Calculated properties

Crystal & Symmetry & Case & Theory & Volume [Å³ per atom] & observed \\
\hline
Zr3TiS4Se4 & P3m1, trigonal & - & r²SCAN+D3(BJ) & 23.2 & - \\
CoTiGe & P63mc, hexagonal & - & LDA & 13.3 & - \\
TiMnSb2 & P-3m1, trigonal & - & HSE12 & 22.4 & - \\
AlTi4C2Se & P-6m2, hexagonal & - & PET-OMAD-S (machine-learned potential) & 13.4 & - \\
cobalt disilicide & Pnnm, orthorhombic & - & OFR2 & 13.1 & CoSi2 (Fm-3m): volume = 12.87 Å³/atom (diffraction) \\
MnSr3N3 & P63/m, hexagonal & (0001) biaxial strain, ε = -1% & r2SCAN & 18.9 & - \\
CrCdKBr6 & P312, trigonal & (0001) biaxial strain, ε = -0.5% & HSE06 & 33.5 & - \\
AuNb6Mo & Amm2, orthorhombic & - & r2SCAN & 17.6 & - \\
Fe6Si & R-3m, rhombohedral & in the ferromagnetic phase & PBEsol & 10.7 & - \\
BaLa2Hg4 & Immm & - & PBEsol & 29.0 & - \\
IrCrHf2 & P4/mmm, tetragonal & - & SevenNet-0 (machine-learned potential) & 17.0 & - \\
wurtzite ZnTe & P63mc & -2.4% biaxial strain in the (10-10) plane & CHGNet 0.3.0 (machine-learned potential) & 29.3 & unstrained ZnTe (P63mc): volume = 27.59 Å³/atom (diffraction) \\
Al2Cr3TaC2 & P3m1, trigonal & - & r2SCAN & 11.8 & - \\
Mo2Ta3Nb4 & P-3m1, trigonal & at p = 6 GPa & r2SCAN & 16.9 & - \\
TiSc2N3 & Cmmm, orthorhombic & - & r²SCAN+D3(BJ) & 10.5 & - \\
Ru2Ag3NiIr & Cm, monoclinic & - & HSE06 & 15.4 & - \\